Simulation summary

[HSE03] monoclinic scandium oxyfluoride (P21/c, No. 14): computed smallest direct gap = 6.200 eV
[sX-LDA] NaCaP (F-43m), (110) surface, 19.0 Å film: computed smallest direct gap = 1.747 eV
[DFT-HSE06] Cd3SSe2 (P63mc, No. 186), (10-10) facet, 3.7 Å thick: computed smallest direct gap = 2.641 eV
[HISS] Ba2SeH2 (P-3m1, No. 164): computed smallest direct gap = 3.653 eV
[HSE12s] K2NaScF6 (I4/m, No. 87), (100) facet, 8.9 Å thick: computed smallest direct gap = 7.226 eV
[rVV10] Zr3Ti2S10 (C2/m, No. 12): computed smallest direct gap = 0.367 eV
[PBEsol+D3] MgZnS2 (Pmc21, No. 26), (010) facet, 13.5 Å thick: computed smallest direct gap = 2.587 eV
[HISS] Li2CdSiS4 (I-4, No. 82), (100) facet, 14.0 Å thick: computed smallest direct gap = 4.271 eV [measured: bulk Li2CdSiS4 (Pmn21): band gap = 3.76 eV]
[DFT-PBEsol] Rb3Li2I5 (Immm, No. 71), (010) facet, 9.1 Å thick: computed smallest direct gap = 3.185 eV
[HISS] Ag4TeO5 (I4/m, No. 87): computed smallest direct gap = 1.556 eV
[DFT-PBEsol] MgHg2S3 (Imm2, No. 44): computed smallest direct gap = 0.493 eV
[DFT-HSE06] Al2MoO6 (P42/mnm, No. 136), (001) facet, 8.6 Å thick: computed smallest direct gap = 3.030 eV